crystal, symmetry, system, functional, remark, result, measured
Sr2PdIn2Sn4, I4/mmm, "Ba-for-Sr substitution (Ba(Sr)), substitution level 1/8", BEEF-vdW, doubtful: it includes the strain energy of another functional's geometry, energy of substitution -0.30 eV, -
AuSn2Sb (11-20), R3m, t_film = 4.1 Å, hybrid DFT (HSE06), -, work function φ 4.77 eV, -
LaSc2Ga4 (010), Immm, t_film = 8.3 Å, DFT-PBEsol, -, surface energy per unit area 1.41 J m⁻², -
CdAs2, I4122, "Re-for-Cd substitution (Re(Cd)), substitution level 1/8", hybrid DFT (HSE06), "doubtful: a hybrid seldom loses a moment, so this one has probably kept a false state from its start", calculated max. energy gap near E_F 0.608 eV; calculated energy separation between the highest filled and lowest empty states 0.000 eV; M_tot per cell 0.000 μB; largest atomic spin magnetic moment 0.000 μB, "undoped CdAs2 (I4122): band gap = 1.0 eV (approximate value, crystalline)"
TaMo2Si6 (100), C2/m, t_film = 5.9 Å, DFT-PBEsol, -, D(E) averaged from about 0.2 eV below to about 0.2 eV above E_F 0.407 states/eV per atom, -
LaNbO4 (101), I41/a, t_film = 14.6 Å, hybrid DFT (HSE06), -, calculated band gap 5.41 eV, "bulk LaNbO4 (monoclinic fergusonite, C2/c): band gap = 4.35 eV (powder, UV-vis diffuse reflectance)"
Y3Cu4Zn2, C2/m, -, DFT-PBEsol, -, calculated band gap 0.00 eV, -
Sr2Ag, -, "(101) slab, around 10 angstroms thick, outermost strontium swapped out for lanthanum", DFT-PBEsol, -, mean NN distance 3.119 Å; z_max − z_min of the atomic positions 8.079 Å; substituent–host nearest-neighbor distance in the film 2.997 Å, -